Crystal & Space group & System & Functional & Result & lab value \\
\hline
AlCdZr$_{2}$ & P4/mmm & on the lattice of Zr2ZnAl & DFT (PBEsol) & theoretical energy gap 0.00 eV & - \\
BiY$_{2}$O$_{2}$ & I4/mmm & at 2.5 GPa & r2SCAN meta-GGA & theoretical energy gap 0.00 eV & BiY2O2 (I4/mmm) at ambient pressure: band gap = 0 eV (a metal, no gap) \\
Ni$_{3}$Co$_{3}$Ru & R3m & +0.75% biaxial strain in the (0001) plane & r2SCAN meta-GGA & length of lattice vector a 2.546 Å; unit cell dimension c 42.64 Å; density ρ 9.448 g/cm^3; mean nearest-neighbor separation 2.477 Å; minimum first-shell distance around Ni 2.464 Å; longest Ni–X distance (X = first-shell neighbor) 2.546 Å & - \\
chalcopyrite copper gallium sulfide & I-42d & -1% uniaxial strain along [110] & DFT (PBEsol) & cell volume per atom 18.5 Å3/atom & unstrained CuGaS2 (I-42d): volume = 18.72 Å³/atom (diffraction) \\
Cd3Zn2Se3TeS & Cm & - & Stillinger-Weber (force field) & cell volume per atom 26.1 Å3/atom & - \\
CuAsSe$_{4}$ & C2/m & - & r2SCAN+D3(BJ) & cell volume per atom 19.6 Å3/atom & - \\
AuV$_{5}$C$_{2}$ & Immm & - & BEEF-vdW & E$_{form}$ -0.32 eV atom⁻¹ & - \\
AuCa$_{2}$O$_{2}$Cl & R-3m & +2% biaxial strain in the (0001) plane, other dimensions held & DFT-LDA & ΔE vs. the undeformed cell 7.318 meV per atom; mean biaxial stress (tension positive) 3.180 GPa & - \\